Simulation summary

Calculations on MoWN2 [P3m1] (-0.5% biaxial strain in the (10-10) plane) with PBE yield an average volume per atom of 10.1 Å3/atom.

Calculations on Pb2Sn2SeTe3 [P4/mmm] with MACE-MPA-0 (machine-learned potential) yield an average volume per atom of 33.0 Å3/atom.

With PET-MAD-S 1.6 (machine-learned potential), we obtain for S5 Ta1 V1 [I4mm, no. 107] an average volume per atom of 31.6 Å3/atom.

With LDA, we obtain for Sb$_2$Te$_3$ (diantimony tritelluride) [R$\bar{3}$m, no. 166] an average volume per atom of 31.4 Å3/atom. Experimentally, Sb2Te3 (R-3m) has a volume of 31.24 Å³/atom (diffraction).